Calculated properties

Ni replacing B (Ni_B) in chalcopyrite CuBS₂ (1/10 substitution) was studied in TM, where its calculated widest gap near the Fermi level equals 1.409 eV and its calculated gap between filled and empty levels equals 0.000 eV. As measured, CuBS2 (I-42d) has an optical gap of 3.61 eV (at an unstated temperature, by diffuse reflectance, on a powder).
MgZn₇S₅Se₃ in P3m1 was studied in N12, where its calculated widest gap near the Fermi level equals 1.780 eV and its calculated gap between filled and empty levels equals 1.780 eV.
As replacing Ta (As_Ta) in cubic KTaO₃ (25% As-doped) was studied in TASK, where its calculated widest gap near the Fermi level equals 2.738 eV and its calculated gap between filled and empty levels equals 2.738 eV. In the lab, undoped KTaO3 (Pm-3m) shows a band gap of 3.6 eV (powder, diffuse reflectance absorption spectroscopy).
SiO2 in P21 was studied in HSE06, where its calculated widest gap near the Fermi level equals 7.402 eV and its calculated gap between filled and empty levels equals 7.402 eV. Measurements on SiO2 (phase not stated) find a band gap of 8.8 eV (approximate value).
B replacing Ge (B_Ge) in rutile GeO₂ in P4₂/mnm (12.5% B-doped) was studied in LDA (remark: doubtful: the moment doesn't fit the electron count, so bands are partly filled on this k-mesh), where its calculated widest gap near the Fermi level equals 1.790 eV and its calculated gap between filled and empty levels equals 0.000 eV. When undoped GeO2 (rutile, P42/mnm) is measured, the band gap is 4.68 eV (10 K, optical absorption).
A neutral I-site vacancy (V_I) (site 1 of 3) in ordered Rb₀.₈K₀.₂I in Immm (30 atoms/cell) was studied in HSE06, where its calculated widest gap near the Fermi level equals 3.809 eV, its calculated gap between filled and empty levels equals 0.362 eV, its net spin moment of the cell equals 1 μB and its largest spin moment on one atom equals 0.025 μB.
Mo substituting for Ti in geikielite (MgTiO3) in R-3 (1 in 8) was studied in HSE06, where its calculated widest gap near the Fermi level equals 2.766 eV, its calculated gap between filled and empty levels equals 1.819 eV, its net spin moment of the cell equals 2 μB and its largest spin moment on one atom equals 1.607 μB. In the lab, undoped MgTiO3 (geikielite, R-3) shows a band gap of 3.7 eV.
Within HSE06, Re replacing Cu (Re_Cu) in delafossite CuAlO₂ in R-3m (1/16 substitution) (remark: doubtful) is found to have a calculated widest gap near the Fermi level of 0.780 eV.
Within GW (G0W0 from PBE), a neutral O-site vacancy (V_O) (next to 1 Mg and 3 Sn) in Mg₃Sn₂ZnO₆ in Pm (24 atoms/cell) is found to have a calculated widest gap near the Fermi level of 1.013 eV and a calculated gap between filled and empty levels of 1.013 eV.
MgZn5O6 in Pm was studied in PBEsol, where its calculated widest gap near the Fermi level equals 0.936 eV and its calculated gap between filled and empty levels equals 0.936 eV.
Within BEEF-vdW, In replacing Sn (In_Sn) (site 2 of 2) in Hf₃Sn₂S₅Se₅ in P3m1 (1/6 substitution) (remark: doubtful: the moment doesn't fit the electron count, so bands are partly filled on this k-mesh) is found to have a calculated widest gap near the Fermi level of 0.257 eV and a calculated gap between filled and empty levels of 0.000 eV.
AgCu2PS4 in Pmn21 was studied in DD-PBE0+SOC, where its calculated widest gap near the Fermi level equals 2.123 eV and its calculated gap between filled and empty levels equals 2.123 eV.